crystal  symmetry  system  method  remark  result  lab value
Hf3TiC2N2 (110) surface  No. 99  film 4.5 angstroms in thickness  r2SCAN  -  vacuum work function 2.6 eV  -
CoNi6 (100) surface  No. 12  film 14.9 angstroms in thickness  r2SCAN  doubtful: it includes the strain energy of another functional's geometry  surface energy γ 2.5 J m-2  -
TiBi2AlO6  No. 148  -  MACE-MPA-0 (machine-learned potential)  doubtful: the cell is unstable against strain in DFT  C44 54.25 GPa  -
NiCu  -  thin film exposing the (001) face, t_film ≈ 8 Å, surface ∥ parent {311}_cubic, outermost Cu → Mn  LDA  -  magnetization M 1.0 μB/atom  -
Sc3AlN4  No. 12  neutral Sc vacancy defect (Vac_Sc) (site 1 of 2), pure-element reservoirs, 32-atom supercell  SevenNet-l3i5 (machine-learned potential)  -  ΔEf 7.3 eV  -
InAl2Sb3  No. 119  -  PBEsol  -  formation enthalpy -0.1 eV atom⁻¹  -
WMoO6  -  Nb incorporated on the W sublattice (Nb_W) in a sheet, 1 of 4 replaced  PBEsol  doubtful  vacuum work function 9.1 eV  -
HfTiCSi (100) surface  No. 31  film 9.1 angstroms in thickness  PBEsol  -  vacuum work function 3.4 eV  -
TiMoW2Ge8  No. 6  -  PBEsol  -  near-Fermi-level density of states (DOS, window half-width ≈ 0.4 eV) 0.344 states/eV per atom; E_mix (ref. TiMo3Ge8 and TiW3Ge8, both Pm) -0.678 meV atom⁻¹  -
MgCd3O4 (010) surface  No. 38  film 12.9 angstroms in thickness  LDA  -  conduction band minimum below the vacuum level 5.3 eV  -
La2Sc8AlInN12  No. 12  -  HSE06  doubtful: it includes the strain energy of another functional's geometry  E_mix (ref. LaSc4InN6 and LaSc4AlN6, both C2/m) 2.340 meV atom⁻¹  -
Ca2VTaO6  No. 123  -  PBE  -  average volume per atom 12 Å³/atom  -
α-PbO2-type tin(IV) oxide  -  -  PBEsol  -  average volume per atom 12 Å³/atom  SnO2 (P42/mnm): volume = 11.91 Å³/atom (diffraction)
ZrCuSi2  P4/nmm  (100) surface, 5.5 Å film  RPBE  -  near-Fermi-level density of states (DOS, window half-width ≈ 0.2 eV) 0.531 states/eV per atom  -
Bi2InSbTe6  -  S incorporated on the Te sublattice (S_Te) (site 2 of 6) in a sheet, 1 of 12 replaced  MACE-MPA-0 (machine-learned potential)  -  energy of substitution -0.1 eV  -
In2AlP2As (010) surface  No. 8  film 10.3 angstroms in thickness  PBEsol  -  valence band maximum below the vacuum level 5.2 eV  -